formula & space group & case & measured & method & remark & result \\
\hline
BeGa2GeN4 & P-42m & - & - & r²SCAN, from the elastic constants & - & compressional wave speed in the polycrystal 8.20 km/s; polycrystalline transverse sound velocity 4.83 km/s; Θ_D (elastic) 723 K \\
orthorhombic TaRbN2 & Pna2_1 & - & - & r²SCAN & - & shear modulus 28 GPa; Young's modulus (Y) 71 GPa \\
rhombohedral ZnLu2S4 & R-3m & gap: HSE06, wavelength: 400, thickness: 500 & - & an independent-particle absorption spectrum (r²SCAN, shifted to HSE06's gap) & - & calculated optical absorption edge minus bandgap 1.21 eV; real refractive index (400 nm) 2.72; birefringence at 400 nm 0.033 \\
B2 RuV & - & - & - & r²SCAN & - & shear modulus 100 GPa; Young's modulus (Y) 264 GPa \\
Tl3GeTe3 & R-3 & temperature: 600, bands: hse06, carriers: holes, doping: 19 & - & phonons at Γ and the response to a field (r²SCAN+rVV10) & - & zero-frequency dielectric constant ε(0) given to AMSET 26.7; effective polar phonon energy 10 meV \\
(10-17)-oriented rhombohedral MoNb6Ti2Hf surface & R-3m & - & - & r²SCAN & - & work function 4.22 eV \\
Mn3Ni2Zn & P-3m1 & - & - & r²SCAN & - & B_0 145 GPa \\
ζ-V2O5 & C2/m & species: Si & - & r²SCAN+U & - & −ΔE_rxn with Si(s) 6.85 eV per Si atom; first-step mass gain due to Si uptake 5.4 % \\
cubic WCuCsO4 & F-43m & - & - & r²SCAN+U & - & B_0 54 GPa \\
BaLa2In2O7 & P42/mnm & - & - & HSE & - & calculated E_g^dir 4.10 eV; calculated energy gap including spin-orbit interaction 4.10 eV; crystallographic density D_x 6.89 g/cm3; energy relative to the most stable decomposition products -1 meV atom⁻¹ \\
rhombohedral Ir5Rh3Sb8Se6S2 & R3 & - & - & r²SCAN & - & enthalpy of formation -0.58 eV/atom \\
orthorhombic TiKOF3 & Ama2 & - & - & r²SCANh & - & enthalpy of formation -3.46 eV/atom \\
hexagonal Na2Te2 (disodium ditelluride) & P6_3/mmc & - & - & r²SCAN+rVV10 & - & crystallographic density D_x 3.99 g/cm3; E_coh 2.65 eV/atom \\
hexagonal Nb6BaS8 & P-6 & - & - & GGA-PBEsol & - & calculated VBM–CBM gap 0.00 eV \\
PbS2 & C2/c & - & - & r²SCAN+rVV10 & - & B_0 44 GPa \\
(11-20)-oriented trigonal GaCuSiP2S surface & P3_1 & - & - & r²SCAN+rVV10 & may be polar & surface energy 1.18 J/m2 \\
rhombohedral ScY3O6 & R-3 & - & - & r²SCAN0 & - & calculated E_g^dir 7.32 eV; crystallographic density D_x 4.86 g/cm3; energy relative to the most stable decomposition products -5 meV atom⁻¹ \\
Li6GeSbS2 & I4/mmm & - & - & r²SCAN & - & bandwidth of hyperbolic dispersion 1.23 eV; chroma in the L*a*b* color space 23; lightness in CIE L*a*b* colour space 78; a* (CIE 1976 L*a*b*) -7; CIELAB b* 22; minimum principal-axis plasma energy ħω_p,min 0.51 eV \\
monoclinic FePrO4 & P2_1/c & - & - & r²SCANh & 4f moments left out & max. atomic moment 2.32 Bohr magnetons; saturation magnetization 0.00 T; energy advantage of parallel spin alignment over the best alternative arrangement -21 meV per magnetic atom \\
cinnabar HgTe & P3121 & - & - & r²SCAN+rVV10 & - & net magnetization 0.00 Bohr magnetons per atom \\
tetragonal ZnSe (zinc monoselenide) & P4_2/mnm & - & ZnSe (F-43m): volume 22.76 Å³/atom (diffraction) & r²SCAN+rVV10 & - & atomic volume 23.6 Å3/atom \\
CoNi2Ga2Ge & Amm2 & elements: Co and Ni & - & r²SCAN & - & minimum Co/Ni site-exchange energy 0.05 eV \\
rhombohedral Zn3Ge2Te5 & R3m & - & - & an independent-particle absorption spectrum (r²SCAN, shifted to HSE06's gap) & - & birefringence at 589 nm 0.416; real refractive index (589 nm) 4.76 \\
CaV2O4 & P21/c & - & ordered moment 1.3 μB (low-temperature monoclinic distorted CaFe2O4 type, single crystal, for V, 4.2 K, zero-field 51V NMR) & r²SCAN+U & - & max. atomic moment 1.50 Bohr magnetons; saturation magnetization 0.00 T; energy advantage of parallel spin alignment over the best alternative arrangement -25 meV per magnetic atom \\
tetragonal AgGaTe2 (silver gallium ditelluride) & I-42d & temperature: 300 & thermal conductivity 1 W/(m K) (chalcopyrite, 300 K) & GGA-PBEsol & - & c-axis lattice thermal conductivity at room temperature (BTE, PBEsol) 2.47 W/m·K \\
Au2Be3 & Cmcm & (010) surface & - & r²SCAN & - & work function 5.05 eV \\
tetragonal AlGaMgO4 & P4_122 & - & - & HSE & - & calculated E_g^dir 5.87 eV; calculated energy gap including spin-orbit interaction 5.87 eV \\
Co4N & Pm-3m & (111) surface & - & r²SCAN & - & work function 5.26 eV \\
magnesium aluminium oxide spinel & Fd-3m & - & - & DD-r²SCANH & - & calculated VBM–CBM gap 9.29 eV \\
Mg2GeO4 & Fd-3m & - & Mg2GeO4 (spinel, Fd-3m): optical gap 5.1 eV (film, spectroscopic ellipsometry) & HSE & - & calculated E_g^dir 5.22 eV; calculated energy gap including spin-orbit interaction 5.21 eV \\
monoclinic Mo2Hf2KRbCs2N8 & P2_1 & - & - & HSE & - & net magnetization 0.00 Bohr magnetons per atom \\
cubic Fe3Ge & Pm-3m & - & - & GGA-PBEsol & - & phonon-limited resistivity along the most conductive direction at room temperature 23.71 uOhm cm; mean spin polarization of the phonon-limited electrical conductivity 37 %; magnitude of the average transport spin polarization (electron–phonon scattering only) 37 %; largest phonon-limited transport spin polarisation along any direction 37 % \\